* cubic Laves phase V2Zr: vdW-DF3-opt2 E_f 0.04 eV per atom
* CdCl2-type CoCl2 (R-3m), on the r2SCAN+U+rVV10 structure: TASK calculated bandgap energy 1.27 eV [lab value: optical gap = 3.35 eV (single crystal, charge-transfer absorption edge)]
* wolframite WNiO4: PBEsol (remark: the highest of several in any direction) wavenumber of the LO mode at the zone centre 820 cm-1
* Mg2Pb (Fm-3m): OFR2 isotropic shear modulus 31.7 GPa, polycrystalline Young's modulus E 75.5 GPa, effective isotropic Poisson ratio 0.190, single-crystal elastic constant C11 75.8 GPa, single-crystal elastic constant C12 23.0 GPa, single-crystal elastic constant C13 23.0 GPa [lab value: shear modulus = 28.4 GPa (Voigt average from measured stiffnesses), Young's modulus = 68.2 GPa, Poisson's ratio = 0.21, C11 = 71.7 GPa, C12 = 22.1 GPa]